- HfAu2Cu [P4/mmm], on the lattice of TaAu2Cu: PET-OMat-S (machine-learned potential) (remark: without LO-TO splitting) highest zone-center phonon frequency 181 cm-1
- Tl3VSe4 [I-43m]: PBEsol (remark: without LO-TO splitting) highest zone-center phonon frequency 373 cm-1; vs expt.: highest zone-centre phonon 365.9 cm⁻¹ (300 K, Raman)